First-principles data

Calculations on CaPtPdGe2 [I-4m2, no. 119] with DFT-PBEsol yield a volume of 18.5 A^3/atom.
Calculations on W3Ta2NbAl2 [Pm, no. 6] with PET-OMat-S (machine-learned potential) yield a GH of 86.72 GPa, a Young's modulus (Voigt–Reuss–Hill average) of 227.1 GPa, a ν (Hill average) of 0.309, a polycrystalline longitudinal elastic wave velocity vl of 4.866 km s⁻¹, a polycrystalline shear wave velocity of 2.557 km s⁻¹ and an elastic Debye temperature θD of 333.8 K.
Calculations on InGa3AsBi3 [Amm2, no. 38] with DFT (LDA) yield an E_form of -0.02 eV per atom.
With DFT-PBEsol, we obtain for rhombohedral Bi [R-3m] (+1.5% shear strain between [1-100] and [11-20]) an E_strain of 0.530 meV atom⁻¹ and a shear stress component of 0.344 GPa.
With DFT-r2SCAN, we obtain for Zr3SiN [Cmcm] a volume of 16.6 A^3/atom.
With Stillinger-Weber (force field), we obtain for Cd3ZnSTeSe2 [Amm2] a volume of 27.0 A^3/atom.
Calculations on BaTiO3 [Amm2] with DFT-r2SCAN yield a calculated band gap of 2.55 eV. In the lab, BaTiO3 (P4mm) shows a band gap of 3.2 eV.
With DFT-r2SCAN, we obtain for RaVF6 [R-3m, no. 166] a net spin moment of 0.12 Bohr magnetons per atom.
Calculations on Cu2CaGeTe4 [I-4, no. 82] with DFT-PBEsol yield an E_form of -0.30 eV per atom.
With HSE03, we obtain for Cd3Mg2Cu2As4 [P-3m1] a calculated band gap of 0.00 eV.
Calculations on Ba2CoAuN2 [Pmmm] with DFT (LDA) yield a density of states within about 0.4 eV of the Fermi energy of 0.524 states/eV per atom and a highest spin magnetic moment among all atomic sites of 0.431 Bohr magnetons.
Calculations on BeGa2Te4 [I-4, no. 82] (+2% (001) biaxial strain) with RS-DDH yield a calculated minimum vertical band gap of 1.656 eV.
With DFT-HSE06, we obtain for SrZnSi2O6 [R-3, no. 148] (at the lattice parameters of SrZnC2O6) an effective mass of electrons of 0.45 m0.
Calculations on gallium iron oxide [P63/mmc, no. 194] with SCAN+rVV10 yield a net spin moment of 1.00 Bohr magnetons per atom. Measurements on FeGaO3 (orthorhombic Pc2_1n, Pna21) find a saturation moment per atom of 0.09 μB (ceramic, 5 K, vibrating sample magnetometry).
With PBEsol+SOC, we obtain for PtFePdNi [P2/m, no. 10] a density of states within about 0.2 eV of the Fermi energy of 0.987 states/eV per atom, a highest spin magnetic moment among all atomic sites of 3.017 Bohr magnetons and a highest atom-resolved orbital moment mL in absolute value of 0.087 Bohr magnetons.
With WC, we obtain for WNi8 [I4/mmm, no. 139] a density of states within about 0.2 eV of the Fermi energy of 1.215 states/eV per atom.
With DFT-r2SCAN, we obtain for indium antimonate [Cmcm, no. 63] a calculated minimum vertical band gap of 1.566 eV.
Calculations on SrPd4O8 [R-3m, no. 166] (at the lattice parameters of SrNi4O8) with DFT-r2SCAN (remark: doubtful: the cells may be in different spin or electronic states, so their differences needn't come from the stated change) yield a density of states within about 0.4 eV of the Fermi energy of 0.704 states/eV per atom.
With vdW-DF-C09, we obtain for Hf2Co3Si4 [P-3m1, no. 164] (remark: doubtful: it includes the strain energy of another functional's geometry) an E_form of -0.40 eV per atom.
With r2SCAN+D3(BJ), we obtain for Ga4Se3S [P63mc, no. 186] (-1.2% uniaxial deformation along [1-100]) (remark: doubtful) a cell parameter along the c axis of 31.89 Å.
Calculations on Ni4AuAgIn6 [P2/m, no. 10] with BEEF-vdW yield an E_form of -0.07 eV per atom.
Calculations on MgNi2O3 [C2/m, no. 12] with DFT-PBEsol (remark: doubtful: two programs disagree under PBEsol) yield a net spin moment of 0.33 Bohr magnetons per atom.
Calculations on La2GeBr2 [P-3m1] with rev-vdW-DF2 yield a volume of 33.1 A^3/atom.
Calculations on Ta2Co3NiSi6 [R3m, no. 160] (P = 12 GPa) with DFT-r2SCAN yield an a of 3.754 Å, a cell parameter along the c axis of 38.49 Å, a D_calc of 8.123 g/cc, a ⟨dNN⟩ of 2.271 Å, a shortest Ni–X distance (X in the first shell) of 2.295 Å and a distance from nickel to the furthest atom in its first coordination sphere of 2.305 Å.
Calculations on Co6Li2CdSi3 [Cmmm] (on the lattice of Co6Zn2CdSi3) with DFT-PBEsol yield a ⟨dNN⟩ of 2.383 Å and an average Li-site bond length (12 nearest neighbors) of 2.645 Å.
With DFT-PBEsol, we obtain for Ca2MoO4 [I4/mmm, no. 139] an E_form of -2.59 eV per atom.
Calculations on Ba2PbS3 [P-3m1, no. 164] (P3m1-ordered, unlike-pair fraction 17%) with DFT-PBEsol yield an E_form of -1.60 eV per atom.
With DFT-HSE06, we obtain for ZrIrAl [P-62m, no. 189] (remark: doubtful: it includes the strain energy of another functional's geometry) an E_form of -1.07 eV per atom.
With DFT-HSE06, we obtain for LiLa2AuO2Te2 [P-4m2, no. 115] an E_form of -2.25 eV per atom.
Calculations on C2H7ClN4O5 [P21/c, no. 14] (P = 2 GPa) with PET-OMat-S+D3(BJ) (machine-learned potential) (remark: without LO-TO splitting) yield an ω_max(Γ) of 3560 cm⁻¹.
With DFT-r2SCAN, we obtain for Ba3GaAlSn2 [Imm2, no. 44] an a of 4.604 Å, a unit-cell parameter b of 5.257 Å, a cell parameter along the c axis of 20.56 Å, a D_calc of 4.979 g/cc and a ⟨dNN⟩ of 3.059 Å.
Calculations on Co4LiGaGe2 [P4/mmm] with PET-OMat-S (machine-learned potential) yield an E_form of -0.22 eV per atom.